Calculated properties

1. monoclinic NiRu3Al3 [Cm]: PET-OMat-S (machine-learned potential) mean atomic volume 13.3 Å³ per atom
2. TiSn2PtS8 [P2/m]: PBE+D3(BJ) DOS near E_F (about ±0.4 eV) 0.168 states/eV per atom
3. trigonal HfSeTe [P3m1]: rVV10 theoretical bandgap energy 0.00 eV
4. trigonal HgZnTe2 [P3m1]: SCAN (remark: doubtful: so small a gap may close between the k-points) theoretical bandgap energy 0.08 eV
5. trigonal Al3PAs2 [P3m1], biaxial ε_∥ = -1.2%, (0001) plane: r²SCAN strain energy 3.775 meV/atom, average in-plane normal stress (+ tensile, − compressive) -2.273 GPa
6. trigonal LiNbO3, uniaxially strained by +2% along [11-20]: GGA-PBE theoretical smallest valence-to-conduction band gap at the same k-point 3.404 eV; vs observed: unstrained LiNbO3 (R3c): smallest direct gap = 4.0 eV (single crystal, 298 K, direct transition)
7. w-BN, uniaxial strain ∥ [11-20]: -2.4%, transverse dimensions constant: GGA-PBE strain energy 10.51 meV/atom, tension-positive uniaxial stress -23.93 GPa
8. W2MoGeSi5 [Cm], +2% biaxial strain in the (001) plane: r²SCAN a-axis length 8.028 Å, b-axis lattice constant 4.659 Å, cell parameter along the c axis 7.902 Å, ρ_calc 8.826 g cm⁻³, average distance from each atom to its closest neighbor 2.600 Å, min. W–1NN distance 2.572 Å
9. monoclinic Hf2ZrTaSe8 [P2/m]: DFT-LDA (remark: doubtful) DOS near E_F (about ±0.4 eV) 0.279 states/eV per atom
10. trigonal Ga3Al3P5As [P3m1]: PET-OMat-S+D3(BJ) (machine-learned potential) B_0 82 GPa
11. trigonal SnGe6Pb [P3m1], biaxial ε_∥ = +1.5%, (0001) plane: DFT-LDA a-axis length 4.205 Å, cell parameter along the c axis 13.62 Å, ρ_calc 6.063 g cm⁻³, average distance from each atom to its closest neighbor 2.520 Å, min. Sn–1NN distance 2.595 Å, largest Sn–ligand distance in the first coordination shell 2.646 Å
12. orthorhombic SrBiO2I [Cmcm], (010) plane strained biaxially by +1%, remaining dimensions unchanged: PBE0@PBE theoretical bandgap energy 4.51 eV
13. Ge2Sb2Te5 [Cm], +1.5% uniaxial strain along [001]: r²SCAN strain energy 1.159 meV/atom, tension-positive uniaxial stress 0.777 GPa
14. rhombohedral Mn4SiGe3 [R3], biaxial ε_∥ = +1.5%, (11-20) plane: PET-OMat-S (machine-learned potential) mean atomic volume 13.5 Å³ per atom
15. Hf3Si3N8 [P-6]: PET-OMat-S (machine-learned potential) Hill-averaged shear modulus G_H 43.52 GPa, Young's modulus (Voigt–Reuss–Hill average) 119.3 GPa, C11 208.3 GPa, C12 145.9 GPa, C13 90.08 GPa, C33 311.0 GPa
16. rhombohedral Ga2Te3 [R-3m]: PBE+D3(BJ) ρ_calc 6.749 g cm⁻³, average distance from each atom to its closest neighbor 2.792 Å, a-axis length 4.072 Å, cell parameter along the c axis 26.85 Å, mean distance between the gallium site and the 6 closest atoms 2.852 Å; vs observed: Ga2Te3 (α, F-43m): density = 5.57 g/cm³ (300 K)
17. NaCl-type CuBr: r²SCAN ρ_calc 6.216 g cm⁻³, average distance from each atom to its closest neighbor 2.676 Å, a-axis length 5.352 Å, mean distance between the copper site and the 6 closest atoms 2.676 Å; vs observed: CuBr (zincblende, F-43m): density = 5.169 g/cm³ (single crystal, 300 K, X-ray density)
18. cubic perovskite LaScO3 [Pm-3m]: GGA-PBEsol formation enthalpy -3.41 eV atom⁻¹
19. KLaSnTiO6 [F-43m]: GGA-PBEsol (remark: doubtful) mean distance between the tin site and the 6 closest atoms 2.033 Å
20. Ti2Pd3AlCl2 [I-4m2]: optB88-vdW DOS near E_F (about ±0.2 eV) 0.634 states/eV per atom
21. tetragonal NaGa4 [I4/mmm], biaxial ε_∥ = -2.4%, (001) plane: GGA-PBEsol a-axis length 4.101 Å, ρ_calc 5.243 g cm⁻³, min. Na–1NN distance 3.156 Å, strain perpendicular to the (001) plane 1.055 %; vs observed: unstrained NaGa4 (I4/mmm): a = 4.226, c = 11.263 Å
22. B2NP [P3m1]: GGA-PBE (remark: without LO-TO splitting) highest optical phonon frequency at Γ 955 cm^-1
23. tetragonal Pd3Ta [I4/mmm], keeping the Pd3Cu lattice: GGA-PBEsol B_0 342 GPa
24. orthorhombic SrCaTi2O6 [Cmcm], biaxial ε_∥ = +1%, (001) plane: GGA-PBE mean atomic volume 12.0 Å³ per atom
25. trigonal Mg4As2O9 [P-3], at 2 GPa: GGA-PBE (remark: doubtful) harmonic mean of the directional hole effective masses 2.316 m_e
26. monoclinic MoReS4 [Cm]: PBE+D3(BJ) min. S–1NN distance 2.369 Å, largest S–ligand distance in the first coordination shell 2.444 Å
27. rhombohedral WCo2Ni2Si7 [R3m], biaxial ε_∥ = -0.5%, (0001) plane: GGA-PBEsol DOS near E_F (about ±0.4 eV) 0.328 states/eV per atom, strain energy 0.670 meV/atom, average in-plane normal stress (+ tensile, − compressive) -1.686 GPa
28. monoclinic BiSbSeTe2 [C2/m]: PET-OMAD-S+D3(BJ) (machine-learned potential) mean atomic volume 28.9 Å³ per atom
29. tetragonal PbTiO3 [P4mm]: DFT-LDA mean clamped-ion dielectric constant 7.170, orientationally averaged refractive index in the long-wavelength limit 2.678, birefringence Δn (n_e − n_o) -0.113; vs observed: electronic permittivity = 7 (300 K), refractive index = 2.668 (ceramic, at 633 nm)
30. SnF2 [P41212], +1% biaxial strain in the (110) plane: CHGNet 0.3.0 (machine-learned potential) mean atomic volume 19.0 Å³ per atom; vs observed: unstrained SnF2 (P212121): volume = 18.11 Å³/atom (diffraction)
31. HfTi3Si4 [Pmn21], -1.5% biaxial strain in the (001) plane, other dimensions held: PW91 (remark: doubtful: the average over energy may be far from the value at the Fermi level itself, and can even change the other way) DOS near E_F (about ±0.4 eV) 0.376 states/eV per atom
32. Fe6CoMnNi2 [P4mm]: GGA-PBEsol (remark: doubtful) DOS near E_F (about ±0.2 eV) 1.160 states/eV per atom, spin polarisation in the vicinity of the Fermi level 8.44 %, maximum local spin moment 2.368 μB